With DFT-r2SCAN, we obtain for BiCY$_3$ in No. 65 a V/N of 24.3 Å^3/atom.
With optB86b-vdW, we obtain for F$_{23}$HMo$_3$S in No. 105 a V/N of 17.0 Å^3/atom.
Calculations on MoN$_3$Nd in No. 161 with DFT-r2SCAN yield a V/N of 12.8 Å^3/atom.
With DFT-r2SCAN, we obtain for C$_5$Sc$_4$Ta$_2$ in No. 8 a V/N of 13.3 Å^3/atom.
With r2SCAN+rVV10, we obtain for GdCd7Zn8AsTe7Se8 in Cm, #8 a V/N of 28.1 Å^3/atom.
Calculations on AlFe$_3$Rh$_2$ in No. 65 with DFT-r2SCAN yield a V/N of 12.9 Å^3/atom.
With DFT-r2SCAN, we obtain for Zr3Ti2Si3 in Pnma a V/N of 18.0 Å^3/atom.
With DFT-r2SCAN, we obtain for BeOsSi in No. 43 a V/N of 11.3 Å^3/atom.
With DFT-HSE06, we obtain for MgN$_3$TaZn in No. 9 a V/N of 12.9 Å^3/atom.
Calculations on Ag$_{24}$CAs$_7$HS$_{31}$ in No. 8 with r2SCANh yield a V/N of 22.4 Å^3/atom.
With r2SCAN+rVV10, we obtain for Mg$_5$N$_3$ in No. 63 a V/N of 13.8 Å^3/atom.
Calculations on CuIrK$_4$Sn$_9$ in No. 42 with r2SCAN+rVV10 yield a V/N of 33.9 Å^3/atom.
Experimentally, BiO3Sr (P21/c) has a volume of 15.38 Å³/atom (diffraction). Calculations on BiO$_3$Sr in No. 12 with DFT-r2SCAN yield a V/N of 15.6 Å^3/atom.
Experiment gives InO3Y (P63cm) a volume of 13.86 Å³/atom (diffraction). Calculations on hexagonal InO$_3$Y in No. 185 with DFT-r2SCAN yield a V/N of 14.0 Å^3/atom.
Calculations on Be$_4$PoTe$_4$Zn in No. 160 with DFT-r2SCAN yield a V/N of 24.3 Å^3/atom.
Calculations on As$_9$Bi$_7$O$_{23}$ in No. 1 with r2SCAN+rVV10 yield a V/N of 15.3 Å^3/atom.
With DFT-r2SCAN, we obtain for ZrGe in P213 a V/N of 19.6 Å^3/atom.
Calculations on CsLiAl2Te2S2 in C2/m with r2SCAN+rVV10 yield a V/N of 29.5 Å^3/atom.
Calculations on As$_3$Ni$_2$RhY$_3$ in No. 63 with DFT-r2SCAN yield a V/N of 18.7 Å^3/atom.
With DFT-r2SCAN, we obtain for Pt$_8$TiV$_3$ in No. 38 a V/N of 14.8 Å^3/atom.
Calculations on AgB$_2$LiS$_4$ in No. 82 with DFT-r2SCAN yield a V/N of 15.5 Å^3/atom.
With r2SCAN+rVV10, we obtain for CsGa$_5$Se$_9$Te$_3$Zn$_4$ in No. 1 a V/N of 26.3 Å^3/atom.
With r2SCAN+rVV10, we obtain for HNa$_7$O$_4$ in No. 36 a V/N of 13.3 Å^3/atom.
With DFT-r2SCAN, we obtain for B$_4$BiHf$_3$ in No. 187 a V/N of 13.1 Å^3/atom.